DFT results

r2SCAN+D4 run on SbPO2F6 (P-1) finished: mean atomic volume = 14.0 Å^3/atom
DFT (r2SCAN) run on LiMnCrCl6 (R3) finished: mean atomic volume = 21.4 Å^3/atom
DFT (r2SCAN) run on SrNbF7 (P2_1/m) finished: mean atomic volume = 13.1 Å^3/atom
DFT (r2SCAN) run on GdCu3S3 (R-3) finished: mean atomic volume = 17.7 Å^3/atom
r2SCANh run on NaAlSe2 (I4/mcm) finished: mean atomic volume = 23.1 Å^3/atom; vs lab value: NaAlSe2 (C2/c): volume = 24.88 Å³/atom (diffraction)
r2SCAN+U run on Li2FeCrO4 (P2/m) finished: mean atomic volume = 8.9 Å^3/atom
r2SCAN+U run on Cs2HgMnCl6 (Fm-3m) finished: mean atomic volume = 28.5 Å^3/atom
DFT (r2SCAN) run on Li2PdTl (F-43m) finished: mean atomic volume = 16.6 Å^3/atom